SrCr₂O₅ (space group P2₁/m) by HSEsol -> computed smallest direct gap 2.257 eV, largest local spin magnetic moment μ_spin 1.656 μB
CaPO₃ (space group R3̄) by Hartree-Fock -> computed smallest direct gap 11.04 eV
sodium bromide (space group P6₃/mmc), at 3 GPa by DFT-HSE06 -> computed smallest direct gap 5.312 eV; vs measured: NaBr (Fm-3m) at ambient pressure: band gap 7.1 eV
NaNCO (space group Cm), fixed AgNCO cell by DD-r²SCANH -> computed smallest direct gap 8.575 eV
selenium monosulfide (space group P1), +3% (001) biaxial strain, out-of-plane dimension fixed by DSH -> computed smallest direct gap 3.676 eV
Cd₅Be₃S₇Te (space group Cm) by GW (G₀W₀@r²SCAN) -> computed smallest direct gap 2.596 eV, 50th-percentile optical transition energy 7.120 eV
SnGeBi₄Te₈ (space group C2/m) by DFT-HSE06 -> computed smallest direct gap 0.933 eV
SrSi4O9 (space group C2) by DFT-HSE06 -> computed smallest direct gap 6.578 eV, Voigt–Reuss–Hill shear modulus 84.27 GPa, VRH-averaged elastic modulus E 214.1 GPa, isotropic Poisson ratio (VRH) 0.270, polycrystalline longitudinal elastic wave velocity v_l 8.466 km s⁻¹, polycrystalline transverse sound velocity 4.751 km s⁻¹
Ti2Zr2S7Se (space group P3m1) by HSE03 -> computed smallest direct gap 0.609 eV, 50th-percentile optical transition energy 3.474 eV
Ba₂PbMoO₆ (space group I4/m) by HSE12 -> computed smallest direct gap 2.668 eV
C₂Cl₄N₃P (space group Cmcm) by HSE06+D3(BJ) -> computed smallest direct gap 4.865 eV
Sr₄ZnCdPb₄O₂S₁₂ (space group P4̄) by DFT-r2SCAN -> computed smallest direct gap 1.211 eV